{"compound": "Ru₂Al₃", "space_group": "I4/mmm", "system": "-4.5% biaxial strain in (110), no Poisson relaxation", "method": "PBEsol", "electronic DOS in a window of about ±0.2 eV centered on the Fermi energy [states/eV per atom]": 0.239, "strain energy per atom [meV per atom]": 89.94, "average in-plane stress (σxx + σyy)/2 (tensile > 0) [GPa]": -26.94}
{"compound": "Sr₂Ru₄Si₂AsP", "space_group": "Amm2", "method": "LDA", "volume per atom [Å³ per atom]": 17}
{"compound": "ScGaAl₂N₄", "space_group": "Cmmm", "system": "[100] axis strained uniaxially by +1.5%", "method": "HSE06", "lattice parameter along the a axis [Å]": 6.028, "unit-cell parameter b [Å]": 8.327, "lattice constant c [Å]": 2.999, "mass density [g/cm^3]": 4.957, "nearest-neighbor distance averaged over all atoms [Å]": 2.069, "d_min(Al–first shell) [Å]": 2.082}
{"compound": "EuMnSbF", "space_group": "Pmmn", "system": "P = 4.5 GPa", "experiment": "EuMnSbF (P4/nmm) at ambient pressure: volume 21.93 Å³/atom (293 K, diffraction)", "method": "PBEsol", "volume per atom [Å³ per atom]": 18}
{"compound": "Ta₆C₅", "space_group": "C2/m", "method": "r2SCAN", "electron-phonon coupling constant λ": 0.543, "electron mean free path λ (300 K) [nm]": 5.549}
{"compound": "NbPt₂Zn₃", "space_group": "P4/mmm", "system": "in the NbNi₂Zn₃ lattice", "method": "HSE12s", "computed Eg [eV]": 0.0}
{"compound": "BaTaNbO₆", "space_group": "Cm", "method": "LDA", "effective mass of electrons [m_e]": 1.20}
{"compound": "Ba₂SbBr", "space_group": "R3̄m", "method": "PBEsol", "elastic-constant Debye temperature TD [K]": 157.6}